Computed values

- β-Y2Si2O7 [C2/m], Ti substituting for Y, 1 in 8: GGA-PBE lattice constant a 6.858 Å, lattice constant b 8.969 Å, lattice constant c 4.756 Å, mean distance from the doped site to its 6 nearest neighbours 2.114 Å, change in volume per atom -2.288 %
- Pt3Al7 [Im-3m], Ge substituting for Al (4-fold site), 7.14% Ge: DFT-LDA lattice constant a 8.690 Å, mean distance from the doped site to its 4 nearest neighbours 2.576 Å, change in volume per atom 0.305 %
- KLaTi2O6 [Amm2], Ca_La defect, 1/4 substitution: DFT-LDA lattice constant a 7.715 Å, lattice constant b 5.447 Å, lattice constant c 5.447 Å, mean distance from the doped site to its 12 nearest neighbours 2.667 Å, change in volume per atom -0.422 %
- In3Al2P4As [Cm], Hg_In defect (site 2 of 3), 1/9 substitution: GGA-PBEsol lattice constant a 13.46 Å, lattice constant b 4.030 Å, lattice constant c 9.957 Å, mean distance from the doped site to its 4 nearest neighbours 2.544 Å, change in volume per atom -0.198 %
- alpha-alane (AlH3): GGA-PBE lattice constant a 4.475 Å, lattice constant c 11.83 Å, density 1.457 g/cm³, mean distance to the nearest neighbour 1.723 Å, shortest distance between two atoms 1.723 Å; vs experiment: a = 4.449, c = 11.804 Å (powder), density 1.48 g/cm³
- WSeTe [P6_3mc], Sn_W defect, -1.5% biaxial strain in the (0001) plane, 1/8 doping: PBE+D3(BJ) lattice constant a 3.336 Å, lattice constant c 13.55 Å, mean distance from the doped site to its 6 nearest neighbours 2.813 Å, change in volume per atom 1.737 %
- ZrN [P63/mmc], Nb substituting for Zr, 1 in 18: r²SCAN lattice constant a 3.175 Å, lattice constant c 5.490 Å, mean distance from the doped site to its 6 nearest neighbours 2.256 Å, change in volume per atom -0.727 %
- Ti2CO [R-3m]: GGA-PBEsol lattice constant a 3.004 Å, lattice constant c 15.01 Å, density 5.255 g/cm³, mean distance to the nearest neighbour 2.110 Å, shortest distance between two atoms 2.079 Å
- BiF3 [Pm-3m]: r²SCAN lattice constant a 4.529 Å, density 4.753 g/cm³, mean distance to the nearest neighbour 2.265 Å, mean distance from F to its 2 nearest neighbours 2.265 Å; vs experiment: BiF3 (phase not stated): density 8.3 g/cm³
- Ga3AlAs4 [P1], biaxial ε∥ = +1% in (001) ∥ {311}_cubic: GGA-PBEsol lattice constant a 4.047 Å, lattice constant b 6.893 Å, lattice constant c 7.005 Å
- Sc3InN4 [C2/m], Zr_Sc defect (site 1 of 3), 16.7% Zr doping: GGA-PBEsol lattice constant a 21.04 Å, lattice constant b 3.203 Å, lattice constant c 5.547 Å, mean distance from the doped site to its 6 nearest neighbours 2.234 Å, change in volume per atom 0.687 %
- NiGaS2Cl2, free-standing 2D crystal: r²SCAN lattice constant a 3.342 Å, lattice constant b 4.934 Å, mean distance to the nearest neighbour 2.305 Å, height between the outermost atoms 5.072 Å, mean distance from Cl to its 2 nearest neighbours 2.336 Å
- BiNb2SbS4 [P-3m1]: GGA-PBE lattice constant a 3.387 Å, lattice constant c 17.43 Å
- Si2CGe [P63mc]: GGA-PBEsol lattice constant a 3.436 Å, lattice constant c 11.86 Å, density 3.857 g/cm³, mean distance to the nearest neighbour 2.039 Å, shortest distance between two atoms 1.914 Å
- Mo4S5Se3 [P3m1], Sb_Se defect (site 3 of 3), 1/9 substitution: PBE+D3(BJ) lattice constant a 3.197 Å, lattice constant c 24.72 Å, mean distance from the doped site to its 3 nearest neighbours 2.776 Å, change in volume per atom 0.421 %
- AgCuAl2 [P-6m2]: GGA-PBEsol lattice constant a 2.850 Å, lattice constant c 8.389 Å, density 6.344 g/cm³, mean distance to the nearest neighbour 2.610 Å, shortest distance between two atoms 2.552 Å